First-principles data

formula & symmetry & method & remark & E_f [eV per atom] & lab value \\
\hline
MoSi₂Ti₃ & Fmm2, no. 42 & HSE06 & - & -0.69 & - \\
laitakarite (Bi₄SSe₂) & - & r²SCAN+D3(BJ) & - & -0.32 & - \\
IrV₅ & Cmmm, no. 65 & SG4 & - & -0.32 & - \\
Cr₂Se₃ & R3̄c, no. 167 & rSCAN & doubtful: it includes the strain energy of another functional's geometry & -0.80 & Cr2Se3 (γ): formation enthalpy = -246.7 kJ/mol (298.15 K, from Gibbs energy at 453 K and calorimetric entropies, electrochemical cell) \\
AgCoNi & I4mm, no. 107 & r²SCAN & - & 0.25 & - \\
BeBi₄CdSn₂ & I4̄, no. 82 & SG4 & - & 0.20 & - \\
As₄Ca₂Cs₄MgZn & I4̄2m, no. 121 & SOGGA & - & -0.66 & - \\
FHK & C2/m, no. 12 & PBEsol & - & -1.78 & - \\
Nb₂S₅ & Fdd2, no. 43 & r²SCAN & - & -0.82 & - \\
NaLa2RbTe4 & P2/m & MACE-MPA-0 (machine-learned potential) & - & -1.46 & - \\
HfSiTa & Fmmm, no. 69 & PBEsol & - & -0.70 & - \\
Sn3Si4C3 & R3m & AM05 & doubtful: it includes the strain energy of another functional's geometry & 0.61 & - \\
In3GaAl2Sb6 & Pmm2 & PET-OMAD-S (machine-learned potential) & - & -0.09 & - \\
Ru₂Si₂Sr & I4/mmm, no. 139 & PET-OMAD-S (machine-learned potential) & - & -0.69 & - \\
C₄Si₃Ti & Pmm2, no. 25 & HSE06 & - & -0.20 & - \\
Ca₃Ge₂Hg₂Sr & P4̄m2, no. 115 & LDA & - & -0.74 & - \\
NbNiTa & Ima2, no. 46 & MS-PBEl & - & -0.22 & - \\
GaK₂Se₆Tl & Cm, no. 8 & PET-OMAD-S (machine-learned potential) & - & -0.47 & - \\
KLu₂O₆Ta & C2/m, no. 12 & rev-vdW-DF2 & doubtful: it includes the strain energy of another functional's geometry & -3.25 & - \\
Cs5AuO2Te & P4/mmm & r²SCAN & - & -1.19 & - \\
RhAs & Pnma & PET-OMat-S (machine-learned potential) & - & -0.47 & - \\
Ca₂KRbSb₂ & P4mm, no. 99 & PBEsol & - & -0.81 & - \\
B2 AlRh & Pm3̄m, no. 221 & optB88-vdW & - & -1.07 & formation enthalpy = -212.7 kJ/mol (powder, direct synthesis calorimetry) \\
AlNiRuTi & F4̄3m, no. 216 & HSE06 & - & -0.79 & - \\